DFT results

chalcopyrite CdSiAs2 (space group I-42d, tetragonal), thallium replacing cadmium, site fraction 1/8 / hybrid DFT (HSE06) / calculated widest gap near the Fermi level 0.690 eV / calculated gap between filled and empty levels 0.000 eV [experiment: undoped CdSiAs2 (chalcopyrite, I-42d): band gap = 1.6 eV (298 K)]
TeO3 (space group R-3c) / DFT (LDA) / calculated widest gap near the Fermi level 1.429 eV / calculated gap between filled and empty levels 1.429 eV [experiment: band gap = 3.25 eV (VF3-type rhombohedral (phase I, beta-TeO3), powder)]
Ta2PTe7I2 (space group P1), close pair / r²SCAN+D3(BJ) / calculated widest gap near the Fermi level 0.434 eV / calculated gap between filled and empty levels 0.434 eV
CsSrF3 (space group Pm-3m, cubic), sulfur replacing fluorine, site fraction 1/21 / RS-DDH (remark: doubtful) / calculated widest gap near the Fermi level 4.603 eV